## CdSn3O4 (cadmium tin oxide) (space group P4mm, tetragonal)
HSE06@PBE results
theoretical band-gap energy: 0.88 eV

## NaInGeS4 (space group P63, hexagonal)
DFT-LDA results
theoretical band-gap energy: 0.78 eV

## intermetallic AuCuSn2 (space group P-3m1, trigonal)
TPSS results
theoretical band-gap energy: 0.00 eV

## NbGeC2 (space group P63mc), at 6 GPa
r²SCAN results
theoretical band-gap energy: 0.00 eV

## SnGeSi4 (space group P3m1, trigonal)
LAK results
theoretical band-gap energy: 0.73 eV

## WSSe, sheet
GGA-PBEsol results
theoretical band-gap energy: 1.61 eV

## NbVW2 (space group P2/m)
GGA-PBEsol results
theoretical band-gap energy: 0.00 eV

## ordered SnS1.5Se0.5 (space group P3m1, trigonal), (0001) in-plane biaxial strain of -1%
GW (G0W0@PBE) results
theoretical band-gap energy: 1.28 eV

## AlIn5P6 (aluminum indium phosphide) (space group Cm, monoclinic), fixed AlGa5P6 cell
GGA-PBE results
theoretical band-gap energy: 1.36 eV

## rock-salt RbH
HSE06@PBE results
theoretical band-gap energy: 3.82 eV
expt.: band gap 4.91 eV (powder, optical transmission)

## Ga4As3Bi (space group Pmm2, orthorhombic), (001) in-plane biaxial strain of -0.75%
GGA-PBEsol results
theoretical band-gap energy: 0.00 eV

## SnPtS4 (tin platinum sulfide) (space group P2/m, monoclinic), biaxially strained by +2% in the (100) plane, cell otherwise fixed
r²SCAN+rVV10 results
theoretical band-gap energy: 0.81 eV

## Fe7Pt (space group Cmmm), on the lattice of Fe7Co
GGA-PBE results
theoretical band-gap energy: 0.00 eV

## WTaO4 (tungsten tantalum oxide) (space group P-421m, tetragonal)
GGA-PBEsol results
theoretical band-gap energy: 0.00 eV

## zinc-blende Si0.5Ge0.5
HSE results
theoretical band-gap energy: 1.15 eV
expt.: Si0.5Ge0.5 (alloy, amorphous): optical gap 1.45 eV (film, hydrogenated a-Si,Ge:H, about 50 at.% Ge, glow discharge, Tauc plot)

## KAuSeO6 (space group P312, trigonal), at 12 GPa
MS2 results
theoretical band-gap energy: 2.02 eV